According to HSE06, Cs2Sb (Pnma) (on the r2SCAN+rVV10 structure) has a calculated band gap of 0.9 eV.
According to vdW-DF-cx, YAB (YAl$_3$(BO$_3$)$_4$) (R32) has a formation energy per atom of -3.0 eV atom⁻¹.
According to r²SCAN+D4, NiWO4 (P2/c) (remark: without LO-TO splitting) has a maximum zone-center phonon frequency (no LO-TO splitting) of 878 1/cm. In experiments on NiWO4 (P2/c), the highest zone-centre phonon is 892 cm⁻¹ (monoclinic wolframite, single crystal, 300 K, polarized Raman scattering).
According to HSE06 with spin-orbit coupling, tetragonal AgInS$_2$ (structure from r2SCAN relaxation) has a calculated band gap of 1.5 eV. In experiments on it, the band gap is 1.91 eV (chalcopyrite, 300 K, direct, unpolarised light, photoconductivity).
According to revPBE, AgGaTe2 (I-42d) has a calculated band gap of 0.2 eV. Measurements on it find a band gap of 1.36 eV.
At the SCAN level, MnP-type RhGe shows a unit-cell parameter a of 5.635 Å, a b-axis length of 3.281 Å and a c lattice constant of 6.408 Å. Experiment gives it a = 5.704, b = 3.215, c = 6.504 Å (orthorhombic MnP-type, Pnma setting, single crystal X-ray diffraction, on the paper's own axes).
At the HSEsol level, YbP (Fm-3m) shows a unit-cell parameter a of 5.570 Å. In experiments on YbP (Fm-3m), a = 5.555 Å (NaCl type).
According to vdW-DF3-opt2, LaV2Al20 (Fd-3m) has a formation energy per atom of -0.2 eV atom⁻¹.
At the vdW-DF3-opt2 level, CsSc(SeO3)2 (Pnma) shows a formation energy per atom of -1.9 eV atom⁻¹.
At the B3LYP level, NaSb (P21/c) (on the r2SCAN+rVV10 structure) shows a calculated direct gap E$_g$^dir of 1.52 eV. Measurements on NaSb (P21/c) find a band gap of 0.8 eV (monoclinic, approximate).
At the HSE06 level, zabuyelite (Li$_2$CO$_3$) (C2/c) shows an atomic volume of 10 Å3/atom. In the lab, it shows a volume of 9.74 Å³/atom (diffraction).
According to rVV10, zinc-blende BP (F-43m) has a calculated band gap of 1.4 eV. When BP (F-43m) is measured, the band gap is 2.0 eV (adamantine, 300 K).
At the r²SCANh level, xenotime ErPO$_4$ shows a unit-cell parameter a of 6.820 Å and a c lattice constant of 5.961 Å. Experiment gives it a = 6.863, c = 6.007 Å (zircon).
According to LDA, half-Heusler TiPtSn has an atomic volume of 19 Å3/atom. As measured, it has a volume of 19.48 Å³/atom (diffraction).
At the PBEsol-1/2 level, K2S (Fm-3m) (on the r2SCAN+rVV10 structure) shows a calculated direct gap E$_g$^dir of 4.60 eV.
At the BEEF-vdW level, NiB (Cmcm) shows a unit-cell parameter a of 2.966 Å, a b-axis length of 7.399 Å and a c lattice constant of 2.983 Å. When NiB (Cmcm) is measured, a = 2.925, b = 7.396, c = 2.966 Å (diffraction, on the paper's own axes).